First-principles data

As measured, AlAgS2 (I-42d) has a volume of 20.80 Å³/atom (diffraction). With vdW-DF2, we obtain for chalcopyrite AlAgS2 a cell volume per atom of 23 A^3/atom. Calculations on NbV3O10 (P1) (at 1.5 GPa) with PET-MAD-S 1.6 (machine-learned potential) yield a cell volume per atom of 13 A^3/atom. With r2SCAN-L, we obtain for TaHf (Pm-3m, #221) a cell volume per atom of 20 A^3/atom. With MACE-MPA-0 (machine-learned potential), we obtain for GeSiO4 (P-421m, #113) (ε_biax = -0.8% in the (100) plane) a cell volume per atom of 9 A^3/atom. Calculations on C2H6IN (Pbca) with r2SCAN+D3(BJ) yield a cell volume per atom of 12 A^3/atom. Calculations on CaZrSe3 (Pnma) with PET-OMAD-S (machine-learned potential) yield a cell volume per atom of 24 A^3/atom. In the lab, unstrained GaAgS2 (I-42d) shows a volume of 21.15 Å³/atom (diffraction). With HSE06, we obtain for GaAgS2 (P3m1, #156) (ε_[11-20] = +1.5%, uniaxial) a cell volume per atom of 19 A^3/atom. Calculations on Pd8Co4Fe (C2/m, #12) (at 8 gigapascals) with PBEsol yield a cell volume per atom of 13 A^3/atom. Calculations on FeSc6Se2 (P-62m, #189) with SevenNet-0 (machine-learned potential) yield a cell volume per atom of 20 A^3/atom. Calculations on NbHf4C3N2 (R-3m, #166) with PBEsol yield a cell volume per atom of 12 A^3/atom. Calculations on Bi2TeO6 (Cmce) (-3% biaxial strain in the (100) plane) with MACE-MPA-0+D3(BJ) (machine-learned potential) yield a cell volume per atom of 13 A^3/atom. Calculations on Ni13Sc2Ca3 (R-3m, #166) with PBE yield a cell volume per atom of 14 A^3/atom. Calculations on Nb3Ta5N6 (C2/m, #12) with HSE06 yield a cell volume per atom of 12 A^3/atom. Calculations on LaIrPb2 (Cmcm) with HSE06 yield a cell volume per atom of 27 A^3/atom. Measurements on InS (Pnnm) find a volume of 23.29 Å³/atom (diffraction). Calculations on InS (P-3m1, #164) with PBEsol+D3 yield a cell volume per atom of 25 A^3/atom. Calculations on CuSrO2 (Cmmm, #65) with MACE-MPA-0 (machine-learned potential) yield a cell volume per atom of 15 A^3/atom. When C4H15B11Br6Si (P-1) is measured, the volume is 13.51 Å³/atom (150 K, diffraction). Calculations on C4H15B11Br6Si (P-1, #2) with PET-MAD-S 1.6+D3(BJ) (machine-learned potential) yield a cell volume per atom of 13 A^3/atom. Calculations on ZnPtVLi (F-43m, #216) with PBEsol yield a cell volume per atom of 13 A^3/atom. With PBEsol, we obtain for Sn2CdPbSe4 (Fmmm, #69) a cell volume per atom of 26 A^3/atom. With SevenNet-0 (machine-learned potential), we obtain for Ru3Mn8Nb (P3m1, #156) a cell volume per atom of 12 A^3/atom. With r2SCAN, we obtain for Ni3Cu3Mo2 (P-6m2, #187) a cell volume per atom of 12 A^3/atom. With PET-OMat-S (machine-learned potential), we obtain for AlRu6Ti (Pmm2, #25) a cell volume per atom of 14 A^3/atom. Calculations on SnCuSr (P63/mmc, #194) with r2SCAN yield a cell volume per atom of 27 A^3/atom. With HSE06, we obtain for Li2SiSeO6 (R3, #146) a cell volume per atom of 9 A^3/atom.